Formula, Space group, Case, Method, Remark, Result, lab value
Ba2InO2N, Cmc2_1, -, "a learned potential, harmonic, on a structure that the potential relaxed and DFT didn't", -, "MLIP-predicted lowest ω_opt(Γ) (< 0 if imaginary) 68 cm⁻¹; highest zone-centre mode wavenumber from an ML force field neglecting LO/TO splitting 538 cm⁻¹; lowest cell-doubling zone-boundary phonon frequency (MLIP, imaginary modes shown as negative) 40 cm⁻¹; largest imaginary phonon frequency from a machine-learning potential (given as negative, 0 if none) 0 cm⁻¹; phonon ω_max (MLIP) 603 cm⁻¹; average phonon frequency from a machine-learning interatomic potential 237 cm⁻¹", -
BiHf2NbO8, P1, -, r²SCAN, -, ΔEf -3.0 eV atom⁻¹, -
rock-salt TiC, Fm-3m, -, r²SCAN, -, ΔEf -1.0 eV atom⁻¹, "formation enthalpy = -185 kJ/mol (NaCl type, 298 K)"
Zr5Bi3, P63/mcm, -, r²SCAN, -, ΔEf -0.4 eV atom⁻¹, -
Ce2OBr, I-4m2, -, r2SCAN+rVV10, -, atomic volume 24 Å³/atom, -
double perovskite LiSr2ReO6, I4/m, gap: G0W0, the Bethe-Salpeter equation (on r2SCAN's bands), -, "Bethe-Salpeter binding energy Eb of the first singlet exciton 1.134 eV; E(first bright exciton) − E(S1) 523 meV; energy spacing from the lowest singlet exciton (S1) to the first nondark one 444 meV; total oscillator strength of the lowest bright exciton 0.33 per nm³; oscillator strength f of the lowest-energy bright exciton, maximized over light polarization 1.0 per nm³; exciton singlet–triplet splitting 475.0 meV", -
Cu3Au-type VPt3, -, -, r2SCAN+rVV10, -, magnetic moment 0.3 μB per atom, "saturation moment per atom = 0.0253 μB (Cu3Au type, atomically ordered)"
Nb4O5, Cmmm, no spin, r²SCAN, -, atomic volume 12 Å³/atom, Nb4O5 (P42/nmc): volume = 11.83 Å³/atom (diffraction)
Co2(SO4)2(OH)·H2O, P1, -, r2SCAN+U, the magnetic order is undecided, magnetic moment 0.1 μB per atom, -
VCo2B4, Immm, -, r²SCAN, -, compression modulus 311 GPa, -
Li2FeF4, I4/mmm, -, r2SCAN+U, -, maximum local moment m_max 3.45 μ_B; saturation magnetisation μ_0M_s 0.00 T; energy of the lowest non-ferromagnetic order relative to the ferromagnetic state -33 meV per magnetic atom, -
Rb3K5O4, P-43m, -, r²SCAN, -, atomic volume 23 Å³/atom, -